{"formula": "CaMnS2O8", "sg": "C2/m", "case": "on the lattice of CaCoS2O8", "xc": "LDA", "largest local magnetic moment (spin contribution) [μ_B]": 4.808}
{"formula": "MnCoAs4", "sg": "P2/m", "xc": "HSE06", "remark": "doubtful", "volume per atom [Å^3/atom]": 15.2}
{"formula": "BaAgBi", "sg": "P-6m2", "xc": "LDA", "volume per atom [Å^3/atom]": 31.4, "measured": "BaAgBi (P63/mmc): volume 32.39 Å³/atom (diffraction)"}
{"formula": "Pb2HgSnSe4", "sg": "R-3m", "xc": "PBEsol", "volume per atom [Å^3/atom]": 26.4}
{"formula": "Ti2MoWGe4Si4", "sg": "C222", "xc": "r²SCAN", "lattice parameter a [Å]": 8.525, "cell length b [Å]": 8.643, "cell parameter along the c axis [Å]": 4.747, "calculated density [g cm⁻³]": 7.391, "mean distance to the closest neighbouring atom [Å]": 2.542}
{"formula": "Mg3HgTe4", "sg": "P-43m", "xc": "r²SCAN", "remark": "doubtful: two programs disagree under PBEsol", "coefficient of linear expansion at 300 K averaged over the three principal axes [×10⁻⁶ K⁻¹]": 5.761}
{"formula": "CaAu4P2", "sg": "R-3m", "xc": "MACE-MPA-0 (machine-learned potential)", "bulk modulus K [GPa]": 62}
{"formula": "NaAgC2", "sg": "P4/mmm", "xc": "PET-MAD-S 1.6 (machine-learned potential)", "remark": "without LO-TO splitting", "top zone-centre optical mode [1/cm]": 2018, "measured": "highest zone-centre phonon 1965 cm⁻¹ (powder, Raman)"}